{"formula": "CaAg", "sg": "Cmcm", "xc": "DFT (r2SCAN)", "cell length a [Å]": 4.086, "b lattice parameter [Å]": 11.32, "lattice parameter c [Å]": 4.645, "mass density [g/cm³]": 4.573, "mean nearest-neighbour (NN) spacing [Å]": 3.016, "observed": "a = 4.052, b = 11.447, c = 4.644 Å (single crystal, single-crystal X-ray diffraction, on the paper's own axes)"}
{"formula": "rhombohedral ordered Ge₀.₇₅Si₀.₂₅O₂", "sg": "R3̄", "case": "+0.8% uniaxial strain along [1-100]", "xc": "PBE+D3", "computed band-gap energy [eV]": 1.4}
{"formula": "trigonal ordered In₀.₅Ga₀.₂₅Al₀.₂₅N", "sg": "P3m1", "case": "P3m1 order with 30% unlike pairs", "xc": "GFN1-xTB (tight binding)", "atomic volume [Å3/atom]": 15}
{"formula": "tetragonal ordered In₀.₅Al₀.₅As", "sg": "P4/mmm", "xc": "DFT (PBEsol)", "atomic volume [Å3/atom]": 21}
{"formula": "trigonal Co₂Ni₂Cu₄Al₇", "sg": "P3m1", "case": "-3.6% biaxial strain in the (0001) plane", "xc": "DFT (LDA)", "net spin moment [μ_B/atom]": 0.2}
{"formula": "rhombohedral ordered K₀.₅Li₀.₅TaO₃", "sg": "R3", "case": "-0.75% biaxial strain in the (0001) plane", "xc": "DFT (r2SCAN)", "atomic volume [Å3/atom]": 12}
{"formula": "15R-SiC", "case": "+1.5% biaxial strain in the (0001) plane", "xc": "BLYP", "hole effective mass (harmonic mean over directions) [m0]": 0.524, "observed": "unstrained SiC (alpha, wurtzite, P63mc): hole mass 1 m_e (300 K)"}
{"formula": "trigonal MgCd₂Zn₃Se₆", "sg": "P31m", "case": "+2.4% uniaxial strain along [1-100]", "xc": "HSE06@PBE", "computed band-gap energy [eV]": 2.1}
{"formula": "InGa5N6", "sg": "Cm", "case": "+1% uniaxial strain along [001]", "xc": "DFT (PBEsol)", "conduction-band effective mass [m0]": 0.13}
{"formula": "cubic ordered Nb₀.₅Ta₀.₅", "sg": "Pm3̄m", "xc": "rSCAN", "atomic volume [Å3/atom]": 18}
{"formula": "MnFe2CoNi8", "sg": "Pmm2", "case": "+1.6% biaxial strain in the (010) plane", "xc": "DFT (r2SCAN)", "net spin moment [μ_B/atom]": 1.4}
{"formula": "Heusler LuCu₂In", "sg": "Fm3̄m", "case": "at 10 GPa", "xc": "DFT (PBE)", "density of states N(E) averaged over approximately EF ± 0.2 eV [states/eV per atom]": 0.320, "mean Fermi velocity ⟨vF⟩ [10⁵ m/s]": 7.034}